Calculated properties

Formula; Space group; System; Method; Remark; Result; lab value
ordered Cd0.5Zn0.5Te; P3m1, #156; biaxially strained by +1.6% in the (0001) plane, cell otherwise fixed; HSE06@PBE; -; theoretical lowest direct bandgap 1.574 eV; -
In2PCl; Pmn2_1, #31; -; DFT-r2SCAN; doubtful: it includes the strain energy of another functional's geometry; formation energy -0.56 eV atom⁻¹; -
BiSbTe3; R3m, #160; +1.5% axial strain in the [11-20] direction; DFT-HSE06; -; theoretical band gap 0.28 eV; -
AlLiC2O6; R-3, #148; -; MACE-MPA-0 (machine-learned potential); without LO-TO splitting; maximum zone-center phonon frequency (no LO-TO splitting) 1378 1/cm; -
HfSe2; P-3m1, #164; same cell size and shape as HfS2; RPBE; -; near-Fermi-level density of states (DOS, window half-width ≈ 0.2 eV) 0.115 states/eV per atom; -
FeMnCo3Si3; P-31m, #162; -; DFT-PBE; -; magnetic moment per atom 0.63 μB per atom; -
RuNbO4; Cmmm, #65; (010)-plane biaxial strain: +0.5%; DFT-r2SCAN; -; atomic volume 11.3 Å³ per atom; -
InGaSeTe; -; sheet; DFT-PBEsol; doubtful; EA 3.69 eV; -
PbSi9; R3m, #160; under 2 GPa; DFT-PBE; -; theoretical band gap 0.00 eV; -
PbCa3; Pm-3m, #221; -0.8% axial strain in the [001] direction; AM05; doubtful; near-Fermi-level density of states (DOS, window half-width ≈ 0.2 eV) 0.290 states/eV per atom; -
rock salt HfN; -; -; rev-vdW-DF2; -; atomic volume 11.5 Å³ per atom; volume 11.53 Å³/atom (diffraction)
Zn2Pb2S3Se; P3m1, #156; same cell size and shape as Cd2Zn2S3Se; DFT-r2SCAN; -; directional harmonic mean hole mass ⟨1/m_h*⟩⁻¹ 0.946 m₀; -